Formula, Space group, System, Theory, Remark, Result, lab value
orthorhombic CoSO4, Pnma, "P_{O} defect (3-fold site), 1 in 32", HSE, not the ground state, computed widest gap near the Fermi level 2.754 eV; computed gap between filled and empty levels 2.754 eV; net spin moment of the cell 21 μB; largest spin moment on one atom 2.701 μB, -
monoclinic CdNa2Ge2S6, Cc, -, HSE, -, computed widest gap near the Fermi level 3.490 eV; computed gap between filled and empty levels 3.490 eV, -
NiO, R-3m, "Pb substituting for Ni, 1 in 14", DD-r2SCANH, -, computed widest gap near the Fermi level 1.980 eV; computed gap between filled and empty levels 1.980 eV; net spin moment of the cell 2 μB; largest spin moment on one atom 1.635 μB, "undoped NiO (R-3m): band gap = 4.0 eV (powder, O K-edge x-ray emission and absorption)"
Mo2S3Te, -, sheet, HISS, -, computed widest gap near the Fermi level 1.927 eV; computed gap between filled and empty levels 1.927 eV, -
chalcopyrite ZnSiAs2, -, "Pt_{Zn} defect, 1 in 10", GGA-PBEsol, doubtful, computed widest gap near the Fermi level 0.328 eV, "undoped ZnSiAs2 (chalcopyrite, I-42d): band gap = 1.7 eV (298 K)"
Al2PSb, Pmc21, "Pb substituting for Al (site 2 of 2), 1 in 16", HSE, doubtful, computed widest gap near the Fermi level 0.558 eV, -
orthorhombic AgYBaSSe2, Cmcm, "Sb_{Se} defect, 1 in 12", DD-r2SCANH, doubtful, computed widest gap near the Fermi level 0.872 eV; net spin moment of the cell 1 μB; largest spin moment on one atom 0.308 μB, -
HfAuAl, F-43m, "neutral Au vacancy, 48-atom cell", HSE, -, computed widest gap near the Fermi level 0.445 eV; computed gap between filled and empty levels 0.000 eV, -
orthorhombic MgRa2Sb2, Ibam, -, DFT-LDA, -, computed widest gap near the Fermi level 0.690 eV; computed gap between filled and empty levels 0.690 eV, -
monoclinic Zn3Cd2MgS6, Cm, -, GW (G₀W₀@r2SCAN), -, computed widest gap near the Fermi level 3.051 eV; computed gap between filled and empty levels 3.051 eV, -
HfS3, P21/m, -, r2SCAN+D3(BJ), -, computed widest gap near the Fermi level 1.441 eV; computed gap between filled and empty levels 1.441 eV, "optical gap = 2.8 eV (ZrSe3 type, optical absorption)"
monoclinic Zn3MgO4, Pm, "N_{O} defect (site 4 of 4), 6.25% N", GGA-PBEsol, -, computed widest gap near the Fermi level 1.057 eV; computed gap between filled and empty levels 0.000 eV, "Zn3MgO4 (alloy, P63mc): band gap = 3.83 eV (film, optical absorption)"